In experiments on SrRuO3 (Pnma) at ambient pressure, the volume is 12.08 Å³/atom (diffraction). We ran PBEsol on SrRuO3 in Cmcm (at 20 GPa) and found that its volume is 10.8 A^3/atom.

Experiment gives YAlO3 (P63/mmc) at ambient pressure a volume of 12.34 Å³/atom (diffraction). When cubic perovskite YAlO3 in Pm-3m (at 7.5 GPa) is calculated with MACE-MPA-0 (machine-learned potential), the volume is 9.9 A^3/atom.

We ran PBEsol on orthorhombic WTiO5 in Pmn21, orthorhombic ((010) biaxial strain, ε = +0.5%) and found that its volume is 13.1 A^3/atom.

We ran SevenNet-l3i5 (machine-learned potential) on monoclinic Al2GaInO6 in Cm, monoclinic ((100) biaxial strain, ε = +3%) and found that its volume is 11.4 A^3/atom.

We ran PBE+D3(BJ) on rhombohedral BiSb3SeTe5 in R3m, rhombohedral (-1.5% [1-100] uniaxial strain) and found that its volume is 30.9 A^3/atom.

We ran Tersoff (force field) on monoclinic Ge5Si3 in Cm, monoclinic ((001) biaxial strain, ε = -1.5%) and found that its volume is 21.1 A^3/atom.

When tetragonal Ga3As2Sb in I-4m2, tetragonal is calculated with MACE-MPA-0 (machine-learned potential), the volume is 25.7 A^3/atom.

We ran PBE on Y2ScBN4 in I4/mmm and found that its volume is 12.6 A^3/atom.

We ran PET-OMat-S (machine-learned potential) on rhombohedral Al2In5P5Sb2 in R3m, rhombohedral and found that its volume is 27.3 A^3/atom.

When orthorhombic CdAs in Pbca, orthorhombic is calculated with PBEsol, the volume is 23.4 A^3/atom.

We ran r2SCAN on monoclinic SnHfSi2O8 in P2, monoclinic ((010) biaxial strain, ε = +1%) and found that its volume is 11.0 A^3/atom.

When monoclinic InCu2LaO4 in C2/m, monoclinic ((001) biaxial strain, ε = +2%) is calculated with r2SCAN, the volume is 16.1 A^3/atom.

When tetragonal TiHfSr2O6 in P4/mmm, tetragonal is calculated with r2SCAN, the volume is 12.9 A^3/atom.

We ran PBEsol on cubic SnPdAu2 in Fm-3m, cubic and found that its volume is 17.5 A^3/atom.

We ran PET-OMat-S (machine-learned potential) on Na4SiGeO6 in Cm (at 3 GPa) and found that its volume is 13.2 A^3/atom.

When unstrained Nd2O3 (P321) is measured, the volume is 15.35 Å³/atom (diffraction). We ran PET-OMat-S (machine-learned potential) on A-type Nd2O3 ((0001) biaxial strain, ε = +0.5%) and found that its volume is 15.7 A^3/atom.

When monoclinic ZnSn2O3 in C2/m, monoclinic is calculated with PBEsol, the volume is 16.0 A^3/atom.

We ran rev-vdW-DF2 on rhombohedral GeHf2N4 in R3m, rhombohedral and found that its volume is 12.3 A^3/atom.

We ran MACE-MPA-0 (machine-learned potential) on tetragonal AlFeLa2O6 in P4/mmm, tetragonal (P = 3 GPa) and found that its volume is 11.5 A^3/atom.

As measured, CuI (F-43m) has a volume of 29.08 Å³/atom (diffraction). When CuI in P4/nmm is calculated with LDA, the volume is 24.2 A^3/atom.

We ran PET-OMat-S (machine-learned potential) on Nb3WO8 in Immm (-0.5% uniaxial strain along [010]) and found that its volume is 12.3 A^3/atom.

When monoclinic Al3In3As2Sb4 in Cm, monoclinic is calculated with SevenNet-0 (machine-learned potential), the volume is 30.6 A^3/atom.

We ran PBE+D3(BJ) on rhombohedral SnGeCS in R3m, rhombohedral and found that its volume is 19.8 A^3/atom.

We ran LDA on hexagonal Co6ScGe6 in P6/mmm, hexagonal and found that its volume is 12.5 A^3/atom.

In the lab, unstrained CdTe (F-43m) shows a volume of 34.01 Å³/atom (diffraction). When cinnabar-type CdTe ((10-10) biaxial strain, ε = +3%) is calculated with PBE, the volume is 32.9 A^3/atom.

In the lab, WPO5 (Pna21) shows a volume of 13.67 Å³/atom (diffraction). We ran SevenNet-l3i5 (machine-learned potential) on orthorhombic WPO5 in Pnma, orthorhombic and found that its volume is 14.8 A^3/atom.

When trigonal Au3TlO2 in P-3m1, trigonal is calculated with PBEsol, the volume is 19.6 A^3/atom.

When orthorhombic Sc4Li12SO11 in Amm2, orthorhombic is calculated with PBEsol, the volume is 11.6 A^3/atom.

As measured, NaBF4 (Cmcm) has a volume of 12.11 Å³/atom (diffraction). We ran PET-MAD-S 1.6 (machine-learned potential) on ferruccite (NaBF4) and found that its volume is 11.6 A^3/atom.

Experiment gives Pt (Fm-3m) a volume of 15.08 Å³/atom (diffraction). When cubic Pt in Fm-3m, cubic is calculated with PBE, the volume is 15.6 A^3/atom.

Measurements on Na3As (P63/mmc) find a volume of 25.17 Å³/atom (diffraction). When hexagonal Na3As in P63/mmc, hexagonal is calculated with SevenNet-0 (machine-learned potential), the volume is 25.6 A^3/atom.

When monoclinic Zn3CdS3Se in Cm, monoclinic ((001) biaxial strain, ε = +0.8%) is calculated with LDA, the volume is 20.7 A^3/atom.